At the HSE06 level, the point defect Te<sub>Ca</sub> (site 2 of 2) in tricalcium divanadate (Ca<sub>3</sub>V<sub>2</sub>O<sub>8</sub>) (No. 12) (1 in 12) shows a lattice constant a of 10.09 Å, a unit cell dimension b of 5.572 Å, a c of 6.737 Å, a ⟨d⟩ from the doped site to its 6 NNs of 2.721 Å and a lattice volume change on a per-atom basis of 2.101 %.
According to HSE06+D3, BrClO<sub>2</sub>Tl<sub>2</sub> (No. 25) has a lattice constant a of 3.728 Å, a unit cell dimension b of 4.148 Å and a c of 8.644 Å.
According to HSE06+D3, In2Ga6Se7S (Cm) has a lattice constant a of 20.02 Å, a unit cell dimension b of 3.799 Å, a c of 13.21 Å, a mass per unit volume of 4.913 g/cm^3, an avg. NN distance r<sub>NN</sub> of 2.461 Å and an angle between the a and c axes of the conventional cell of 124.0 °.
At the r2SCAN level, Al<sub>10</sub>Nb<sub>3</sub>Ti<sub>3</sub> (No. 65) shows a lattice constant a of 7.832 Å, a unit cell dimension b of 16.64 Å and a c of 3.912 Å.
According to r2SCAN, La<sub>8</sub>Pt<sub>2</sub>Ru<sub>3</sub> (No. 2) has a lattice constant a of 7.089 Å, a unit cell dimension b of 7.937 Å and a c of 8.734 Å.
According to r2SCAN, the point defect W<sub>Hf</sub> in full-Heusler HfNi<sub>2</sub>Sn (1 in 8) has a lattice constant a of 6.214 Å, a ⟨d⟩ from the doped site to its 8 NNs of 2.536 Å and a lattice volume change on a per-atom basis of -0.655 %.
At the r2SCAN level, La<sub>2</sub>NiRu<sub>3</sub> (No. 166) shows a lattice constant a of 5.299 Å and a c of 13.47 Å.
According to r2SCAN, As<sub>3</sub>Ga<sub>2</sub>In<sub>2</sub>Sb (No. 25) has a lattice constant a of 4.242 Å, a unit cell dimension b of 8.456 Å and a c of 6.028 Å.
At the r2SCAN level, the point defect Ag<sub>Cu</sub> (site 2 of 3) in Cu<sub>3</sub>MnPd<sub>4</sub> (No. 123) (1 in 12) (remark: not the ground state) shows a lattice constant a of 4.277 Å, a c of 6.044 Å, a ⟨d⟩ from the doped site to its 8 NNs of 2.709 Å and a lattice volume change on a per-atom basis of 1.400 %.
At the PBEsol level, a (001) surface slab of AlGaSc (about 8 Å thick (on the ordered crystal's own axes)) shows a lattice constant a of 4.052 Å, a unit cell dimension b of 6.600 Å, an avg. NN distance r<sub>NN</sub> of 2.643 Å and a thickness between the outermost atoms of 6.612 Å.
According to PBEsol, Al<sub>4</sub>CoNi<sub>2</sub>Ru (No. 123) has a lattice constant a of 5.707 Å and a c of 2.950 Å.
At the r2SCAN level, Ca<sub>4</sub>S<sub>3</sub> (No. 166) shows a lattice constant a of 4.003 Å, a c of 39.41 Å, a mass per unit volume of 2.336 g/cm^3, an avg. NN distance r<sub>NN</sub> of 2.835 Å and a shortest interatomic distance of 2.835 Å.
At the PBEsol level, PtTe2 (P-3m1) shows a lattice constant a of 4.046 Å, a c of 5.133 Å, a mass per unit volume of 10.28 g/cm^3, an avg. NN distance r<sub>NN</sub> of 2.695 Å and a mean Pt–neighbor distance (6 nearest neighbors) of 2.695 Å. In the lab, it shows a = 4.025, c = 5.224 Å (trigonal 1T (CdI2 type), single crystal, X-ray diffraction) and a density of 10.16 g/cm³ (moncheite).
At the r2SCAN level, the point defect P<sub>Se</sub> in AlInSe<sub>2</sub> (No. 140) (1 in 16) shows a lattice constant a of 8.167 Å, a c of 6.056 Å, a ⟨d⟩ from the doped site to its 2 NNs of 2.330 Å and a lattice volume change on a per-atom basis of -1.908 %.
At the r2SCAN level, the point defect Li<sub>Cd</sub> (site 2 of 3) in Cd<sub>3</sub>HgS<sub>4</sub> (No. 6) (1 in 12) shows a lattice constant a of 6.783 Å, a unit cell dimension b of 4.138 Å, a c of 7.173 Å, a ⟨d⟩ from the doped site to its 4 NNs of 2.437 Å and a lattice volume change on a per-atom basis of -1.523 %.
According to r2SCAN, Y2IrGa3 (P63/mmc) has a lattice constant a of 5.477 Å and a c of 8.583 Å.
According to r2SCAN, Pb substituting for Ti (site 1 of 2) in Ti4ZnInO2 (P-6m2) (1 in 16) has a lattice constant a of 3.052 Å, a c of 13.97 Å, a ⟨d⟩ from the doped site to its 3 NNs of 2.797 Å and a lattice volume change on a per-atom basis of 3.812 %.
According to r2SCAN, BaO<sub>6</sub>RhSb (No. 149) has a lattice constant a of 5.270 Å and a c of 5.771 Å.
At the PBEsol level, monoclinic ClKO<sub>3</sub> shows a lattice constant a of 4.626 Å, a unit cell dimension b of 5.597 Å, a c of 7.047 Å, a mass per unit volume of 2.360 g/cm^3, an avg. NN distance r<sub>NN</sub> of 1.757 Å and an angle between the a and c axes of the conventional cell of 109.0 °. Experiment gives it a = 4.657, b = 5.591, c = 7.099 Å (single crystal, single-crystal X-ray diffraction, on the paper's own axes) and a density of 2.338 g/cm³ (monoclinic).
At the PBEsol level, the point defect Ti<sub>In</sub> in CsCl-type InPd (6.25% Ti) shows a lattice constant a of 3.241 Å, a ⟨d⟩ from the doped site to its 8 NNs of 2.714 Å and a lattice volume change on a per-atom basis of -0.552 %.
According to r²SCAN+D3(BJ), the point defect Br<sub>S</sub> in MoSTe (No. 62) (1 in 8) has a lattice constant a of 13.90 Å, a unit cell dimension b of 3.348 Å, a c of 5.757 Å, a ⟨d⟩ from the doped site to its 3 NNs of 2.600 Å and a lattice volume change on a per-atom basis of 0.712 %.
At the PBEsol level, MnRu15Si8 (Cm) shows a lattice constant a of 10.49 Å, a unit cell dimension b of 7.944 Å and a c of 9.016 Å.
At the r2SCAN level, the point defect Sn<sub>Sb</sub> in C<sub>2</sub>PSbTi<sub>4</sub> (No. 187) (1 in 4) shows a lattice constant a of 3.198 Å, a c of 12.39 Å, a ⟨d⟩ from the doped site to its 12 NNs of 3.055 Å and a lattice volume change on a per-atom basis of -0.019 %.
According to r2SCAN, Pt9ZnIn2 (P4/mmm) has a lattice constant a of 3.983 Å and a c of 11.88 Å.